Simulation summary

Formula & Space group & Case & experimental value & Method & Result \\
\hline
In2Ga3P5 & R3m & -1.5% biaxial strain in the (0001) plane & - & DFT-PBEsol & unit-cell edge length a 3.909 Å; cell parameter along the c axis 49.22 Å; crystallographic density D$_{x}$ 4.541 g/cc; average nearest-neighbor distance 2.379 Å; shortest In–X distance (X in the first shell) 2.471 Å; longest In bond length in the first coordination shell 2.536 Å \\
Pb3Sn2TiO9 & Pm & +1.6% biaxial strain in the (001) plane & - & DFT-PBEsol & unit-cell edge length a 4.184 Å; unit-cell parameter b 4.093 Å; cell parameter along the c axis 11.93 Å; crystallographic density D$_{x}$ 8.540 g/cc; average nearest-neighbor distance 2.066 Å; shortest Pb–X distance (X in the first shell) 2.376 Å \\
cobalt nickel silicide (CoNi$_{4}$Si$_{10}$) & Immm & +1% uniaxial strain along [001] & - & DFT-PBE & unit-cell edge length a 3.841 Å; unit-cell parameter b 5.353 Å; cell parameter along the c axis 19.38 Å; crystallographic density D$_{x}$ 4.788 g/cc; average nearest-neighbor distance 2.332 Å; shortest Ni–X distance (X in the first shell) 2.337 Å \\
FeMnPdNi intermetallic & Pmmm & +2% uniaxial strain along [010] & - & DFT-PBE & unit-cell edge length a 3.620 Å; unit-cell parameter b 3.863 Å; cell parameter along the c axis 3.780 Å; crystallographic density D$_{x}$ 8.666 g/cc; average nearest-neighbor distance 2.617 Å; shortest Mn–X distance (X in the first shell) 2.617 Å \\
MgNd$_{5}$Mn$_{2}$Al$_{2}$ intermetallic & Cmcm & - & - & DFT-PBE & unit-cell edge length a 14.41 Å; unit-cell parameter b 7.013 Å; cell parameter along the c axis 10.44 Å \\
SmFe2Pb2 & I4/mmm & - & - & DFT-PBEsol & unit-cell edge length a 4.109 Å; cell parameter along the c axis 12.83 Å; crystallographic density D$_{x}$ 10.37 g/cc; average nearest-neighbor distance 2.770 Å \\
silver chromium disulfide & R3m & - & a = 3.498, c = 20.537 Å (rhombohedral, 300 K, hexagonal setting, neutron powder diffraction) & DFT-PBE & unit-cell edge length a 3.542 Å; cell parameter along the c axis 20.35 Å; crystallographic density D$_{x}$ 5.046 g/cc; average nearest-neighbor distance 2.412 Å \\
AgAl3 & I4/mmm & - & - & DFT-PBEsol & unit-cell edge length a 4.038 Å; cell parameter along the c axis 8.067 Å; crystallographic density D$_{x}$ 4.767 g/cc; average nearest-neighbor distance 2.854 Å \\
EuRh6Pb6 & Cmcm & - & - & PBE+U & unit-cell edge length a 9.156 Å; unit-cell parameter b 20.09 Å; cell parameter along the c axis 5.811 Å \\
Pt$_{2}$GeSi & P2$_{1}$/m & +0.5% biaxial strain in the (010) plane & - & DFT-PBE & unit-cell edge length a 5.762 Å; unit-cell parameter b 3.655 Å; cell parameter along the c axis 6.164 Å; crystallographic density D$_{x}$ 12.56 g/cc; average nearest-neighbor distance 2.462 Å; shortest Pt–X distance (X in the first shell) 2.421 Å \\
TiVSiGe & Pmm2 & +1.2% biaxial strain in the (001) plane & - & DFT-PBE & unit-cell edge length a 3.277 Å; unit-cell parameter b 7.966 Å; cell parameter along the c axis 4.582 Å; crystallographic density D$_{x}$ 5.539 g/cc; average nearest-neighbor distance 2.598 Å; shortest Ge–X distance (X in the first shell) 2.588 Å \\
SnPtCo2O4 & C2/m & - & - & DFT-PBEsol & unit-cell edge length a 12.46 Å; unit-cell parameter b 2.899 Å; cell parameter along the c axis 4.826 Å; crystallographic density D$_{x}$ 9.525 g/cc; average nearest-neighbor distance 1.945 Å; angle β between the conventional lattice vectors a and c 97.65 degrees \\
C14 HfAl$_{2}$ & - & - & a = 5.241, c = 8.674 Å (powder X-ray diffraction), density 7.532 g/cm³ (X-ray) & DFT-r2SCAN & unit-cell edge length a 5.222 Å; cell parameter along the c axis 8.652 Å; crystallographic density D$_{x}$ 7.557 g/cc; average nearest-neighbor distance 2.738 Å; shortest Hf–X distance (X in the first shell) 3.064 Å; longest Hf bond length in the first coordination shell 3.216 Å \\
lithium hexafluorovanadate(III) & R$\bar{3}$ & - & - & DFT-PBE & unit-cell edge length a 8.614 Å; cell parameter along the c axis 10.15 Å; crystallographic density D$_{x}$ 2.837 g/cc; average nearest-neighbor distance 1.939 Å \\
Sr3HfTi2O9 & P4/mmm & -1.2% uniaxial strain along [001] & - & DFT-r2SCAN & unit-cell edge length a 4.004 Å; cell parameter along the c axis 11.75 Å; crystallographic density D$_{x}$ 6.003 g/cc; average nearest-neighbor distance 2.121 Å; shortest O–X distance (X in the first shell) 1.901 Å; longest O bond length in the first coordination shell 2.056 Å \\
molybdenum rhenium telluride (MoReTe$_{4}$) & - & sheet, +0.8% uniaxial strain along a shortest lattice vector & - & DFT-PBEsol & unit-cell edge length a 3.375 Å; unit-cell parameter b 6.147 Å; average nearest-neighbor distance 2.677 Å; distance between the outermost atomic planes 4.012 Å; shortest Mo–X distance (X in the first shell) 2.716 Å; longest Mo bond length in the first coordination shell 2.950 Å \\